First-principles data

## YSnNbO6 [P21/c]
r²SCAN results
volume: 12.3 Å³ per atom

## AlSiTe3 [P-31m]
r2SCAN+D4 results
volume: 29.4 Å³ per atom

## Zn3Sn2O7 [Cmc21]
r²SCAN results
volume: 11.1 Å³ per atom

## α-BaHf(PO4)2
r²SCAN results
volume: 14.9 Å³ per atom

## Zr10ON10 [P1]
r²SCAN results
volume: 12.5 Å³ per atom

## Cs2HfO2(O2) [C2/c]
HSEsol results
volume: 19.3 Å³ per atom

## RbHf4Ta2N9 [C2/m]
r²SCAN results
volume: 16.2 Å³ per atom

## Cs3Ta8Te4Se6S6 [P-6m2]
r²SCAN results
volume: 28.6 Å³ per atom

## MgWO4 [C2]
PBEsol results
volume: 12.4 Å³ per atom
expt.: MgWO4 (P2/c): volume = 11.00 Å³/atom (diffraction)

## TiNb15Co16Ge12Si4 [R3m]
r²SCAN results
volume: 15.0 Å³ per atom

## Mg2RhSi [P63/mmc]
r²SCAN results
volume: 16.6 Å³ per atom

## barium metaniobate [Pbcn]
HSE06 results
volume: 14.8 Å³ per atom
expt.: BaNb2O6 (P21/c): volume = 13.86 Å³/atom (diffraction)